MgYAu2 (space group Amm2) by r2SCAN => cell volume per atom 21.9 Å³/atom
Mg4La4Al3CdIn4 (space group P-43m) by GAM => cell volume per atom 25.0 Å³/atom
Al3RhCo4Ir4 (space group No. 10) by r2SCAN => cell volume per atom 13.2 Å³/atom
vanadium(II) oxide (VO) (space group No. 216) by r2SCAN (remark: not the ground state) => cell volume per atom 12.0 Å³/atom; vs observed: VO (Fm-3m): volume 8.74 Å³/atom (diffraction)
HgCd3S2Se2 (space group R3m) by HSE06 => cell volume per atom 27.4 Å³/atom
strontium tin oxide (SrSnO3) (space group No. 74), at 2.5 GPa by rigid-ion Morse (force field) => cell volume per atom 13.2 Å³/atom; vs observed: SrSnO3 (Pnma) at ambient pressure: volume 13.13 Å³/atom (diffraction)
AgCu2Cl4 (space group No. 111), at 2 GPa by r2SCAN => cell volume per atom 21.8 Å³/atom
Ag2CeN2 (space group No. 164) by r2SCAN => cell volume per atom 15.1 Å³/atom
Hf5Bi4 (space group No. 87), +0.8% biaxial strain in the (001) plane by HSE06 => cell volume per atom 26.4 Å³/atom
Ti5Ge (space group No. 189) by r2SCAN => cell volume per atom 16.5 Å³/atom
MnFe6Co (space group No. 25) by PET-OMat-S (machine-learned potential) => cell volume per atom 11.4 Å³/atom
Co4Ga3Ge (space group No. 123) by r2SCAN (remark: doubtful) => cell volume per atom 11.7 Å³/atom
Nb2Sn3S10 (space group No. 12) by rVV10 => cell volume per atom 23.2 Å³/atom
KInP2S7 (space group No. 5), at 1 GPa by HSE06 => cell volume per atom 24.9 Å³/atom; vs observed: KInP2S7 (C2) at ambient pressure: volume 24.74 Å³/atom (diffraction)
V4CrS4 (space group No. 87) by r2SCAN => cell volume per atom 13.8 Å³/atom
manganese monotelluride (MnTe) (space group No. 216), -0.75% biaxial strain in the (111) plane by LDA => cell volume per atom 27.8 Å³/atom; vs observed: unstrained MnTe (P63/mmc): volume 24.89 Å³/atom (diffraction)
delafossite PdCoO2 by r2SCAN+rVV10 => cell volume per atom 10.1 Å³/atom
molybdenum diphosphide (MoP2) (space group No. 36) by LDA => cell volume per atom 14.3 Å³/atom
cubic spinel cobalt ferrite, at 3 GPa by PET-OMat-S (machine-learned potential) => cell volume per atom 11.0 Å³/atom
In2Al5GaTe4S4 (space group Cm), +1.2% biaxial strain in the (100) plane by HSE06+D3 => cell volume per atom 27.8 Å³/atom
Ba3IrO6 (space group C2/m) by r2SCAN => cell volume per atom 16.9 Å³/atom
In4PAsSb2 (space group No. 115) by PET-OMat-S (machine-learned potential) => cell volume per atom 32.2 Å³/atom
CaPt2AlSn (space group No. 129), +2% uniaxial strain along [110] by vdW-DF3-opt2 => cell volume per atom 20.3 Å³/atom
D023 MnPd3 (space group I4/mmm), +2% biaxial strain in the (100) plane by CHGNet 0.3.0 (machine-learned potential) => cell volume per atom 15.3 Å³/atom; vs observed: unstrained MnPd3 (I4/mmm): volume 14.83 Å³/atom (diffraction)